Compound, Space group, System, Method, Remark, Result, measured
B3N2P, Imm2, under biaxial strain of +2.4% in the (100) plane, MACE-MPA-0 (machine-learned potential), doubtful: it relaxed to a cell whose proportions differ from the given one's by over 8%, softest optical mode frequency at q = 0 (negative if unstable) 293.5 cm⁻¹, -
InGaK2O4, P2/m, -, HISS+SOC, without LO-TO splitting, highest-frequency Γ mode without LO–TO splitting 581 cm⁻¹, -
ordered Ca5Mg0.5Cd0.5, I4/mmm, -, DFT-PBEsol, -, longitudinal wave speed c_L in a polycrystal 4.188 km s⁻¹; transverse elastic wave velocity in the polycrystal 2.358 km s⁻¹; θ_D^el 235.3 K, -
NiV3Nb2, R-3m, -, DFT-PBEsol, -, C33 363.6 GPa; C44 72.39 GPa; Poisson's ratio (Hill) 0.333; longitudinal wave speed c_L in a polycrystal 6.305 km s⁻¹; transverse elastic wave velocity in the polycrystal 3.152 km s⁻¹; θ_D^el 435.2 K, -
BaNa2, P63/mmc, -, DFT-PBEsol, without LO-TO splitting, highest-frequency Γ mode without LO–TO splitting 159 cm⁻¹, -
Rb2TeO2F4, C2/m, -, DFT (r2SCAN), -, atomic volume 16.9 Å³ per atom, -
Ag5La, P6/mmm, -, DFT (r2SCAN), -, E_f -0.16 eV/atom, -
Zn4SSeTe2, R3m, -, DFT (LDA), doubtful: the gap is so narrow that the bands may be inverted, effective mass of electrons 0.08 m0, -
Cd6TeS5, P1, -, PET-OMat-S (machine-learned potential), -, Hill shear modulus 20.95 GPa; E_VRH 55.77 GPa; frequency of the highest optical mode at Γ in the computed cell 292.1 cm⁻¹; alloy formation enthalpy from the P3121 parent compounds CdTe and CdS 21.50 meV atom⁻¹; Poisson's ratio (Hill) 0.331; longitudinal wave speed c_L in a polycrystal 3.911 km s⁻¹, -
TlAgSe, Pnma, under biaxial strain of -1.6% in the (010) plane, PET-OMAD-S (machine-learned potential), -, atomic volume 23.1 Å³ per atom, unstrained TlAgSe (Pnma): volume 25.11 Å³/atom (diffraction)
AlB2AsPSb, Cm, -, PET-OMat-S (machine-learned potential), -, bulk modulus 93 GPa, -
BNbO4, F-43m, -, RPA@r2SCAN, -, E_f -2.53 eV/atom, -
HgSbP, P3m1, -, vdW-DF3-opt2, -, mean density of states in a window of roughly ±0.2 eV centred on E_F 0.292 states/eV per atom; Fermi-surface average of v_F 9.417 10⁵ m/s, -
CdSe, P42/mnm, +3.6% shear deformation between [110] and [001], DFT-PBEsol, without LO-TO splitting, highest-frequency Γ mode without LO–TO splitting 195 cm⁻¹, -
Ca3Sr3As4P2, P-62m, -, TM, doubtful: the gap is so narrow that the bands may be inverted, effective mass of electrons 0.22 m0, -
SnGe3Se2Te2, R3m, -, r2SCAN+rVV10, -, lattice parameter a 4.119 Å; cell length c 42.69 Å; density 5.953 g/cm^3; mean nearest-neighbor separation 2.779 Å, -